DFT results

[DFT (LDA)] high quartz (silica), ε_biax = +2% in the (101̄0) plane: energy difference ΔE with respect to the unstrained lattice = 6.291 meV/atom, mean in-plane stress (negative in compression) = 3.771 GPa
[DFT-PBEsol] Sn3Al (space group P4/mmm) (remark: without LO-TO splitting): top zone-centre optical mode = 186 cm^-1
[HSE06@PBE] CsRbAgInCl₆ (space group F4̄3m): calculated bandgap = 2.2 eV
[HSE06@PBE] ferroelectric orthorhombic zirconia, ε_biax = +1% in the (100) plane: calculated bandgap = 5.7 eV [measured: unstrained ZrO2 (phase not stated): band gap 5.8 eV (indirect)]
[PET-OMat-S (machine-learned potential)] Zr2Pd5Zn5 (space group Cm): cell volume per atom = 16 Å³/atom
[DFT-PBEsol] LaZn (space group Pm3̄m): cell length a = 3.689 Å, volumetric mass density = 6.755 g/cm^3, mean distance to the closest neighbouring atom = 3.195 Å [measured: a = 3.75 Å (B2 (CsCl type))]
[DFT-PBE] Mg3HgO4 (space group Cmmm), -2.25% biaxial strain in the (100) plane, other dimensions held (remark: without LO-TO splitting): top zone-centre optical mode = 584 cm^-1
[GW (G₀W₀@PBE)] CsCdAs₃O₆ (space group R3): calculated bandgap = 4.2 eV
[DFT-PBE] NaLiNb₂S₆ (space group R3): E_f = -0.9 eV per atom
[PBE+D3(BJ)] Al₃PAsSb (space group Cm): cell volume per atom = 24 Å³/atom
[DFT-PBEsol] Fe₂Sn (space group Cmmm): cell volume per atom = 14 Å³/atom [measured: Fe2Sn (P63/mmc): volume 13.45 Å³/atom (diffraction)]
[DFT (r2SCAN)] WVC2 (space group Pmm2), -0.75% biaxial strain in the (100) plane: near-Fermi-level density of states (DOS, window half-width ≈ 0.2 eV) = 0.703 states/eV per atom, average band velocity magnitude at EF = 3.101 10⁵ m/s, energy difference ΔE with respect to the unstrained lattice = 2.573 meV/atom, mean in-plane stress (negative in compression) = -5.482 GPa
[DFT (LDA)] Hf4Co7Ge6 (space group Im-3m), +2.4% biaxial strain in the (110) plane (remark: doubtful: the average over energy may be far from the value at the Fermi level itself, and can even change the other way): near-Fermi-level density of states (DOS, window half-width ≈ 0.4 eV) = 0.489 states/eV per atom
[rVV10] WMo2VS8 (space group Pmm2): near-Fermi-level density of states (DOS, window half-width ≈ 0.4 eV) = 0.245 states/eV per atom
[PET-OMat-S (machine-learned potential)] Mn₂Fe₅Ni (space group Amm2): compression modulus = 163 GPa
[DFT-PBE] AgCuS (space group Cmcm), -1.5% biaxial strain in the (001) plane: cell volume per atom = 19 Å³/atom [measured: unstrained AgCuS (Cmcm): volume 18.00 Å³/atom (diffraction)]
[DFT-PBEsol] hcp Fe (space group P63/mmc): cell length a = 2.427 Å, c-axis length = 3.840 Å, volumetric mass density = 9.468 g/cm^3, mean distance to the closest neighbouring atom = 2.377 Å, shortest Fe nearest-neighbour distance = 2.377 Å, distance from Fe to its farthest first-shell neighbor = 2.427 Å [measured: Fe (α, Im-3m): density 7.87 g/cm³]
[HSE06@PBE] CaHfTa2O8 (space group P2), -2.4% uniaxial strain along [001]: calculated bandgap = 6.0 eV
[DFT (r2SCAN)] AuAg₇InSn (space group Pm): near-Fermi-level density of states (DOS, window half-width ≈ 0.2 eV) = 0.295 states/eV per atom
[PET-MAD-S 1.6 (machine-learned potential)] bcc Sn (space group Im-3m): energy referenced to the white-tin (A5) structure = 105.7 meV/atom
[AM05] Ta2WCN2 (space group Pm): near-Fermi-level density of states (DOS, window half-width ≈ 0.2 eV) = 0.150 states/eV per atom
[PET-OMat-S (machine-learned potential)] rock-salt cesium fluoride (space group Fm3̄m): cell volume per atom = 29 Å³/atom [measured: volume 27.11 Å³/atom (diffraction)]
[DFT (LDA)] WRu₃ (space group Pmmm): near-Fermi-level density of states (DOS, window half-width ≈ 0.2 eV) = 0.931 states/eV per atom, average band velocity magnitude at EF = 4.267 10⁵ m/s, modulus of rigidity (Hill average) = 177.1 GPa, VRH-averaged elastic modulus E = 456.8 GPa, Poisson's ratio (Voigt–Reuss–Hill average) = 0.290, aggregate compressional wave velocity VP = 6.386 km/s
[DFT-PBEsol] rock-salt cesium hydride: compression modulus = 10 GPa [measured: bulk modulus 8 GPa (NaCl structure)]
[RPBE] CdZnNI (space group R3m) (remark: doubtful: it includes the strain energy of another functional's geometry): E_f = 0.3 eV per atom
[rigid-ion Morse (force field)] MgZn₂O₃ (space group Cmc2₁), ε_biax = +3% in the (001) plane: energy difference ΔE with respect to the unstrained lattice = 7.356 meV/atom, mean in-plane stress (negative in compression) = 1.441 GPa
[DFT (r2SCAN)] ZnPbS₂ (space group P4mm): near-Fermi-level density of states (DOS, window half-width ≈ 0.2 eV) = 0.077 states/eV per atom
[DFT (LDA)] LaAgOS (space group P4/nmm): calculated min. direct gap = 1.169 eV
[PET-OMat-S (machine-learned potential)] Zn₄Te₂SSe (space group C2), ordered, space group C2: cell volume per atom = 26 Å³/atom
[MACE-MPA-0 (machine-learned potential)] Sn2SiGeS8 (space group Pmmm): E_f = -0.1 eV per atom
[DFT (r2SCAN)] Heusler MnRh2Ge (space group Fm-3m): near-Fermi-level density of states (DOS, window half-width ≈ 0.2 eV) = 0.298 states/eV per atom, average band velocity magnitude at EF = 5.640 10⁵ m/s, spin polarisation near the Fermi level = 70.93 %, largest on-site spin moment = 3.871 μB
[DFT (r2SCAN)] dhcp aluminum (space group P6₃/mmc), ε_biax = +3% in the (0001) plane: near-Fermi-level density of states (DOS, window half-width ≈ 0.2 eV) = 0.378 states/eV per atom, average band velocity magnitude at EF = 13.57 10⁵ m/s, energy difference ΔE with respect to the unstrained lattice = 13.43 meV/atom, mean in-plane stress (negative in compression) = 3.682 GPa